DFT results

Calculations on Mg2GeSe4 (Fd-3m) with CAM-B3LYP yield a theoretical band gap of 2.85 eV. As measured, Mg2GeSe4 (orthorhombic, Pnma) has a band gap of 2.02 eV (single crystal). Calculations on an I_Se center (site 4 of 4) in ordered In0.375Ga0.625Te0.5Se0.5 (Pm, No. 6) (substituted fraction x = 1/8) with HSE06+D3(BJ) yield a theoretical widest gap in the density of states around EF of 1.046 eV and a theoretical energy of the lowest unoccupied state relative to the highest occupied state of 0.000 eV. Calculations on a (10-10)-oriented F6 Ir1 Li1 surface (R-3, No. 148) (4.5 Å slab) with r2SCAN meta-GGA yield an electron affinity (EA) of 7.63 eV. Calculations on a Cl_Br center in Br1 In1 O4 Sb2 (P4/mmm, No. 123) (substituted fraction x = 1/4) with r2SCAN meta-GGA yield a lattice parameter a of 3.733 Å, a c lattice constant of 9.001 Å, an avg. dopant–NN distance (20 neighbors) of 3.564 Å and a volume change per atom of -1.035 %. Calculations on a (100)-oriented Al2 In1 N1 P2 surface (Imm2, No. 44) (7.5 Å slab) with SevenNet-0 (machine-learned potential) yield an E_surf of 0.68 J/m2. With optPBE-vdW, we obtain for a neutral C vacancy in NbMo3C2N2 (P-6m2) (32-atom cell, from the pure elements) (remark: doubtful: it includes the strain energy of another functional's geometry) an energy of formation of 1.80 eV. Calculations on a 2D slab of ordered InSbSe1.5Te1.5 (P1, No. 1) (thickness 1 layer) with HSE06+D3(BJ) yield a theoretical band gap of 0.00 eV. With DFT (PBEsol), we obtain for a (100)-oriented Co4 Pd3 surface (Immm, No. 71) (5.2 Å slab) a ⟨dNN⟩ of 2.446 Å, a distance between the top and bottom atomic planes of the slab of 4.220 Å and a shortest interatomic distance d_min of 2.359 Å. With HISS, we obtain for Ag1 Al3 Ba1 (I4mm, No. 107) a density of states within about 0.4 eV of the Fermi energy of 0.367 states/eV per atom. With r²SCAN+rVV10, we obtain for C1 Ge2 Si2 (Cm, No. 8) an average volume per atom of 16.7 Å^3/atom. With SCAN, we obtain for Ge1 O4 V1 (I4_1md, No. 109) an average volume per atom of 9.6 Å^3/atom. Calculations on a film with its surfaces parallel to the (010) planes of Cd1 F4 Ni1 (~10 Å slab cut parallel to the {110} planes of the tetragonal parent structure) with PBEsol+DMFT yield a largest local d moment surviving at long times in the paramagnet of 1.935 μB and a largest equal-time local magnetic moment of any d shell of 1.952 μB. With BEEF-vdW, we obtain for Mo1 Se4 V1 (Pmma, No. 51) an average volume per atom of 21.7 Å^3/atom. Calculations on a neutral Cu_S center (next to 3 Cr and 1 Cu) in Cr4 Cu1 S8 Zn1 (F222, No. 22) (28-atom cell, chemical potentials of the pure elements) with SevenNet-l3i5 (machine-learned potential) yield an energy of formation of 2.78 eV. Calculations on Mg3 Ni1 O4 (Cmmm, No. 65) with HSE06 hybrid DFT yield an incompressibility of 178 GPa. With HSEsol, we obtain for a (010)-oriented Cd2 I1 P3 surface (C2/c, No. 15) (4.6 Å slab) a theoretical Eg^dir of 0.983 eV. In experiments on bulk Cd2 I1 P3 (Cc), the band gap is 1.83 eV.